First-principles data

1. orthorhombic Sn₂GeSiO₈ in Cmm2, no. 35: HSEsol calculated E_g 3.3 eV
2. AgMnW2O8 in C2/c: PBE+U V/N 13 Å³/atom
3. rhombohedral ScInO₃ in R3̄, no. 148, (0001) plane strained biaxially by -0.5%: MACE-MPA-0 (machine-learned potential) E(ε) − E(0) 0.628 meV/atom, average in-plane normal stress (+ tensile, − compressive) -1.507 GPa
4. RbVRe2O8 in P-3m1: PBE+U largest local magnetic moment (spin contribution) 2.410 μ_B
5. hexagonal CsCl in P6₃/mmc, no. 194: SevenNet-l3i5 (machine-learned potential) V/N 55 Å³/atom; vs lab value: CsCl (Pm-3m): volume 34.84 Å³/atom (diffraction)
6. tetragonal BaCa₂Sn₃O₉ in P4/mmm, no. 123: vdW-DF-cx (remark: doubtful: it includes the strain energy of another functional's geometry) ΔE_f -2.2 eV atom⁻¹
7. PdAuIn4Sb4 in C222: PBEsol V/N 24 Å³/atom
8. Zn2NBr, sheet, -1% biaxial strain in its plane: PBEsol+SOC calculated smallest direct gap 0.563 eV
9. tetragonal Pb₂FeNbO₆ in P4/mmm, no. 123, -2% axial strain in the [001] direction: PBE (remark: not the ground state) magnetic moment 0.4 μ_B/atom
10. orthorhombic ScBa₂TaO₆ in Pmm2, no. 25: r2SCAN+rVV10 (remark: doubtful: it includes the strain energy of another functional's geometry) ΔE_f -3.5 eV atom⁻¹
11. Heusler LiAg₂Sn: r2SCAN V/N 18 Å³/atom; vs lab value: volume 17.90 Å³/atom (293 K, diffraction)
12. zinc-blende CdS in F-43m: AM05 (remark: without LO-TO splitting) highest phonon wavenumber at q = 0 (without LO–TO splitting) 235 cm⁻¹; vs lab value: CdS (F-43m): highest zone-centre phonon 246 cm⁻¹ (film, 4.1 nm, 100 K, in situ resonant Raman)